Calculated properties

1. yttrium niobium oxide Y<sub>3</sub>NbO<sub>7</sub> [Cmcm]: DFT (PBEsol) mean atomic volume 12.8 Å³ per atom
2. Ti<sub>2</sub>MnOs intermetallic [Fm-3m]: DFT (PBE) mean atomic volume 14.1 Å³ per atom
3. ruthenium nickel tin silicide RuNiSnSi [Pmn2<sub>1</sub>]: DFT (PBE) mean atomic volume 16.0 Å³ per atom
4. RuCuAl<sub>4</sub> intermetallic [R-3m]: DFT (PBEsol) mean atomic volume 16.2 Å³ per atom
5. hafnium titanium silicide HfTiSi<sub>2</sub> [P2<sub>1</sub>/m]: DFT-LDA mean atomic volume 15.4 Å³ per atom
6. Au<sub>2</sub>PdBi intermetallic [P4/mmm]: DFT (PBEsol) mean atomic volume 18.8 Å³ per atom
7. Ga<sub>3</sub>In<sub>2</sub>P<sub>2</sub>As<sub>3</sub> [Imm2]: PET-OMat-S (machine-learned potential) mean atomic volume 24.8 Å³ per atom
8. VYSi<sub>2</sub>S<sub>2</sub> [P4mm]: DFT (PBEsol) mean atomic volume 16.2 Å³ per atom
9. PbSnSi<sub>2</sub>Ge<sub>4</sub> [Fmm2]: GFN1-xTB (tight binding) mean atomic volume 26.6 Å³ per atom
10. TiCa<sub>2</sub>GeN<sub>4</sub> [I-4]: SevenNet-l3i5 (machine-learned potential) mean atomic volume 14.3 Å³ per atom
11. cubic rubidium hexafluorogermanate [Fm-3m]: PBE+D3(BJ) mean atomic volume 18.0 Å³ per atom [experiment: Rb2GeF6 (P63mc): volume 16.35 Å³/atom (diffraction)]
12. niobium monoarsenide (NbAs) [I4<sub>1</sub>md]: DFT (PBE) mean atomic volume 17.9 Å³ per atom [experiment: volume 17.39 Å³/atom (diffraction)]
13. zinc blende boron monophosphide [F-43m]: PBE+rVV10L mean atomic volume 11.7 Å³ per atom [experiment: volume 11.77 Å³/atom (diffraction)]
14. yttrium scandium aluminum nitride Y<sub>2</sub>ScAlN<sub>4</sub> [Cm]: DFT (PBE) mean atomic volume 15.2 Å³ per atom
15. molybdenum tungsten oxide Mo<sub>2</sub>WO<sub>9</sub> [P-3m1]: PET-OMAD-S (machine-learned potential) mean atomic volume 13.7 Å³ per atom
16. SnGeO<sub>4</sub> [I4<sub>1</sub>md]: DFT (PBEsol) mean atomic volume 10.8 Å³ per atom
17. Bi<sub>2</sub>OS<sub>2</sub> [P4/nmm]: PET-OMAD-S+D3(BJ) (machine-learned potential) mean atomic volume 20.7 Å³ per atom
18. Nb<sub>2</sub>Zr<sub>4</sub>C<sub>3</sub>N<sub>3</sub> [Pm]: PET-OMat-S (machine-learned potential) mean atomic volume 12.1 Å³ per atom
19. Ga<sub>6</sub>As<sub>2</sub>PSb<sub>3</sub> [P31m]: MACE-MPA-0 (machine-learned potential) mean atomic volume 26.3 Å³ per atom
20. magnesium metagermanate (MgGeO<sub>3</sub>) [C2/m]: rigid-ion Morse (force field) mean atomic volume 11.1 Å³ per atom [experiment: MgGeO3 (C2/c): volume 10.88 Å³/atom (293 K, diffraction)]
21. ScHgGaO4 [R3m]: SevenNet-0 (machine-learned potential) mean atomic volume 13.0 Å³ per atom
22. scandium aluminum nitride ScAlN<sub>2</sub> [P3m1]: MACE-MPA-0 (machine-learned potential) mean atomic volume 12.5 Å³ per atom
23. magnesium zinc oxide MgZn<sub>2</sub>O<sub>3</sub> [Imm2]: rigid-ion Morse (force field) mean atomic volume 11.8 Å³ per atom
24. La6YLuO12 [R-3]: DFT (PBE) mean atomic volume 17.5 Å³ per atom